Computed values

We ran hybrid DFT (HSE06) on a (100) film of TaSiP (around 8 Å in thickness, indices relative to the ordered structure's axes, outermost Ta exchanged for W) and found that its E_vac − EF is 4.83 eV.
We ran r2SCAN+SOC on PtAg₃ (112̄0) (R3̄m) (8.4 Å slab) and found that its E_vac − EF is 4.25 eV.
We ran DFT (r2SCAN) on Hf₂Al (100) (I4/mcm) (13.5 Å slab) and found that its E_vac − EF is 3.25 eV.
When Ir₃Ni (112̄0) (P6̄m2) (8.1 Å slab) is calculated with DFT (r2SCAN), the E_vac − EF is 4.87 eV.
When a (110) film of TmTl (thickness ~11 Å, Zn replacing the outermost Tl atoms) is calculated with DFT (PBEsol), the E_vac − EF is 3.27 eV.
When the (001) surface of HfTaGe (P4/nmm) (22.2 Å film) is calculated with DFT (r2SCAN), the E_vac − EF is 2.87 eV.
When Co (hcp, P63/mmc) is measured, the work function is 5.1 eV ((0001) face, 300 K, photoemission). We ran hybrid DFT (HSE06) on Co (0001) (P6/mmm) (6.4 Å slab) (remark: doubtful: the run may have ended in a false, metastable or unconverged electronic or spin state) and found that its E_vac − EF is 4.78 eV.
We ran hybrid DFT (HSE06) on a (100) film of FePt₂Ni (thickness ~9 Å, Co replacing the outermost Fe atoms) and found that its E_vac − EF is 4.81 eV.
We ran r2SCAN+SOC on Hf₂Zr₂C₃ (001) (P1̄) (5.6 Å slab) and found that its E_vac − EF is 2.99 eV.
We ran r2SCAN+SOC on TaRh₃ (0001) (P6₃/mmc) (11.0 Å slab) and found that its E_vac − EF is 4.89 eV.
When Ag₃Al (001) (C2/c) (7.0 Å slab) is calculated with mBEEF, the E_vac − EF is 4.70 eV.
When Cr₂Rh₂C (101̄1) (R3̄m) (4.7 Å slab) is calculated with DFT (r2SCAN) (remark: doubtful), the E_vac − EF is 4.58 eV.